Simulation summary

Mn₃Co₃Ga₂ [No. 47]
functional: r2SCAN
elongation of the equilibrium shape: 1.02
flatness of the equilibrium shape: 1.05
mean surface energy of the equilibrium shape: 1.76 J/m²
formation energy of a 5 nm particle: -0.028 eV per atom
sphericity of the equilibrium shape: 0.93

Ho₂MgGe₂ [No. 127], (100) surface
functional: r2SCAN
remark: on (100), nearest to Mg, at a higher saddle than the lowest, with the bond at 1.38 Å
transition-state energy for splitting CO2 in r2SCAN: -2.18 eV

CoRu₃ [No. 187]
functional: r2SCAN
largest atomic moment: 1.82 μB
magnetisation: 0.37 T
size of the spin polarisation at Fermi level: 15 %
lead of parallel spins over the best other order: 22 meV per magnetic atom

SnGeTe₂ [No. 6]
functional: r2SCAN
volume: 31 Å³ per atom

GeSi₃O₅ [No. 36]
functional: HSE06
calculated least direct gap: 3.15 eV
calculated band gap with spin-orbit coupling: 3.06 eV
density: 2.21 g/cm³
energy above competing phases: 1047 meV/atom

Ca₂Pt₄Al₃ [No. 64]
functional: r2SCAN
bulk modulus: 125 GPa

β-InSe [P63/mmc], (0001) surface
functional: LDA
surface energy: 0.1 J/m²

β-iron(II) molybdate
functional: r2SCAN+U
largest atomic moment: 3.46 μB
magnetisation: 0.00 T
lead of parallel spins over the best other order: -1 meV per magnetic atom

Y2PtSe [Cmcm]
functional: optB86b-vdW
density: 8.16 g/cm³
energy above competing phases: 5 meV/atom
states at Fermi level: 0.64 per eV per atom

double perovskite barium magnesium tungstate [No. 225]
functional: HSE06
volume: 13 Å³ per atom
lab value: volume = 13.32 Å³/atom (diffraction)

CoNi₂ [No. 71], (013) surface
functional: r2SCAN
surface energy: 2.3 J/m²

TiVO₃ [No. 161], (11-20) surface
functional: RPBE
adsorption energy of H by RPBE: -0.43 eV
adsorption energy of N by RPBE: -0.67 eV
adsorption energy of H less that of N by RPBE: 0.24 eV

PZT 40/60 [No. 8]
functional: G0W0 from r2SCAN (with r2SCAN's spin-orbit coupling added)
calculated least direct gap by G0W0 with spin-orbit coupling: 4.31 eV
calculated excess of the least direct gap over the band gap by G0W0 with spin-orbit coupling: 0.51 eV

Zr9O2N4 [P-3c1], (11-23) surface
functional: r2SCAN
adsorption energy of H by r2SCAN: -1.302 eV

Ba6Pd2O [C2/c]
functional: r2SCAN
formation energy: -0.9 eV per atom

YMn₂O₅ [No. 55]
functional: r2SCAN+U
volume: 11 Å³ per atom